DFT results

| formula | space group | case | method | mean atomic volume [A^3/atom] | measured |
|---|---|---|---|---|---|
| Ba2SrSn3O9 | P4/mmm | -3% biaxial strain in the (001) plane | rigid-ion Morse (force field) | 13.3 | - |
| Be3MgO4 | Amm2 | - | GGA-PBE | 8.6 | - |
| HfVCl8 | P2 | - | PBE+D3(BJ) | 25.6 | - |
| MnZn3 | P63/mmc | +2% uniaxial strain along [1-100] | GGA-PBEsol | 13.3 | unstrained MnZn3 (Pm-3m): volume = 14.38 Å³/atom (diffraction) |